Simulation summary

Crystal, Symmetry, Method, Average volume per atom [Å3/atom], observed
Ca6O8Sn, Fm-3m, HSE06 hybrid DFT, 14, -
CdGeS, Imm2, r²SCAN+rVV10, 24, -
GeNaO4Rh, Pmmn, r2SCAN meta-GGA, 12, -
Cd4GaHg2Li, I4/mcm, r2SCAN meta-GGA, 21, -
Cs2Ge2Te5, C2/c, r²SCAN+rVV10, 42, -
F6HfMg, Fm-3m, r2SCAN meta-GGA, 16, -
AgO, P4_2/m, r2SCAN meta-GGA, 14, AgO (C2/c): volume = 13.33 Å³/atom (diffraction)
Mg2O3Ti, P-3m1, r2SCAN meta-GGA, 10, -
1T-Te2Ti, -, r²SCAN+rVV10, 27, volume = 26.76 Å³/atom (diffraction)
In2O9Sc4, P321, HSE06 hybrid DFT, 12, -
monoclinic Ga2O3, -, HSE06 hybrid DFT, 11, "volume = 10.44 Å³/atom (273 K, diffraction)"
MnO8Sr3V2, Pmc2_1, r2SCAN meta-GGA, 13, -
F13Hg4Ni4O, F-43m, r2SCAN meta-GGA, 13, -
Al2Ge3Os2Ru, P-4n2, r2SCAN meta-GGA, 15, -
Al2CdS4, Pc, r2SCAN meta-GGA, 23, Al2CdS4 (I-4): volume = 22.82 Å³/atom (diffraction)
N3Zr4, P4/mmm, r2SCAN meta-GGA, 14, -
BSb, F-43m, HSEsol, 18, -
Ba2O7Ta2, Cmcm, HSE06 hybrid DFT, 15, -
HfTa6Mo5, P4/mmm, GGA-PBEsol, 17, -
BOs2, P6_3/mmc, GGA-PBEsol, 12, -
AlBe2Cl8Ge4LiS8, P1, r2SCAN meta-GGA, 26, -
N3Sc4, C2/m, r2SCAN meta-GGA, 13, -
La3Pd8Sb4, Fm-3m, r2SCAN meta-GGA, 21, -
Pd2S, P4_2/nnm, r2SCAN meta-GGA, 18, -
Cs5P3Sn, Pnma, r2SCAN meta-GGA, 40, -
HfO8Si2Sr2, R-3m, r²SCAN+rVV10, 12, -
In3MgP5Sn, Cm, r²SCAN+rVV10, 25, -
B2CLuNi2, I4/mmm, r2SCAN meta-GGA, 10, -
AlF6Sc, P312, r2SCAN meta-GGA, 12, -
B2O5Si, P2_12_12_1, r2SCAN meta-GGA, 10, -
BePtS2, P4_2/mmc, GGA-PBEsol, 16, -
Pt3Tl2Se2, R-3m, r2SCAN meta-GGA, 23, -